At the HSE12s level, ordered GaTe0.5Se0.5 (P-3m1) shows a calculated energy band gap of 1.39 eV. Experiment gives GaTe0.5Se0.5 (alloy, monoclinic, C2/m) a band gap of 1.8 eV (nanostructure, photoluminescence).
At the GW (G0W0 from LDA) level, rock-salt NaF (Fm-3m) (+1.6% biaxial strain in the (001) plane) shows a calculated energy band gap of 10.93 eV. Measurements on unstrained NaF (Fm-3m) find an optical gap of 10.6 eV (lowest absorption peak).
According to DD-RSH-CAM+SOC, ordered AgZnAl0.5Ga0.5S3 (P1) has a calculated energy band gap of 2.65 eV.
At the TASK level, GdSF (P4/nmm) shows a calculated energy band gap of 1.90 eV. Experimentally, GdSF (P4/nmm) has a band gap of 2.53 eV (optical absorption edge).
At the MS2 level, NaCaSbCl6 (P312) shows a calculated energy band gap of 3.58 eV.
At the DFT-PBEsol level, KClF6 (R-3m) (-0.8% biaxial strain in the (11-20) plane) shows a calculated energy band gap of 3.15 eV.
According to DFT-HSE06, a nanosheet of Ge2Bi2Se5 (+0.5% biaxial strain in its plane) has a calculated energy band gap of 1.03 eV.
At the DFT-PBEsol level, TiSn2 (Fddd) shows a calculated energy band gap of 0.00 eV.
According to PBEsol0, LaHfSbO6 (P312) (+1% biaxial strain in the (11-20) plane, other dimensions held) has a calculated energy band gap of 5.71 eV.
At the DFT-r2SCAN level, NbLi7 (Fm-3m) shows a calculated energy band gap of 0.00 eV.
At the DD-RSH-CAM level, C6H16Cu2N2O12 (P-1) (at 1 GPa) shows a calculated energy band gap of 1.41 eV.
According to TASK, MgFeC2O6 (R-3) has a calculated energy band gap of 0.00 eV.
At the rSCAN level, Rb2CaPbBr6 (Fm-3m) (on the lattice of Cs2CaPbBr6) shows a calculated energy band gap of 4.16 eV.
At the DFT-PBEsol level, Rb2I3BrF2 (I4mm) (on the lattice of Cs2I3BrF2) shows a calculated energy band gap of 1.16 eV.
At the HSE12 level, Mo16AgAu (C2/m) (+0.8% uniaxial strain along [100]) shows a calculated energy band gap of 0.00 eV.
According to DFT-HSE06, AuGaSnSe4 (I-4) has a calculated energy band gap of 1.36 eV.
At the DFT-HSE06 level, EuCuAs (I41md) shows a calculated energy band gap of 0.00 eV. When EuCuAs (hexagonal BeZrSi-type, P63/mmc) is measured, the band gap is 0 eV (metallic, no gap).
According to DFT-HSE06, MnCo4In3 (R-3m) (+0.5% biaxial strain in the (0001) plane) has a calculated energy band gap of 0.00 eV.
At the DFT-HSE06 level, Ti2PtNiSi2 (R3m) shows a calculated energy band gap of 1.32 eV.
According to optB88-vdW, IrB2 (Pmmn) (at 15 GPa) has a calculated energy band gap of 0.00 eV.
At the DFT-PBEsol level, K2MgCoH6 (P-3m1) (at 10 GPa) shows a calculated energy band gap of 0.00 eV.
At the SOGGA level, AgZn5 (Cmmm) shows a calculated energy band gap of 0.00 eV.
According to SCAN0, ordered Hg0.5Zn0.5Se (Cm) (Pm order with 50% unlike pairs) has a calculated energy band gap of 1.51 eV.
At the DFT-PBEsol level, CaPtPdGe2 (I-4m2) (on the lattice of CaCoPdGe2) shows a calculated energy band gap of 0.00 eV.
At the DFT-r2SCAN level, Ca2PdAu3Cd2 (P3m1) shows a calculated energy band gap of 0.00 eV.
According to DFT (LDA), MnSn6 (Cmcm) has a calculated energy band gap of 0.00 eV.
At the DFT (LDA) level, Au3AgSn3 (Cm) (+0.5% biaxial strain in the (100) plane) shows a calculated energy band gap of 0.00 eV.
According to DFT-HSE06, Au6In5 (C2/m) has a calculated energy band gap of 0.00 eV.
At the DFT (LDA) level, In4Al3PAs6 (R3m) shows a calculated energy band gap of 0.37 eV.
According to DFT (LDA), LiSr2AuO4 (P4/mmm) (+1% biaxial strain in the (001) plane) has a calculated energy band gap of 1.30 eV.
According to DFT-PBEsol, ZrTa5B6 (C2/m) (-2% biaxial strain in the (001) plane) has a calculated energy band gap of 0.00 eV.
At the DFT-HSE06 level, TiIrCuIn (F-43m) (on the lattice of ZrIrCuIn) shows a calculated energy band gap of 0.00 eV.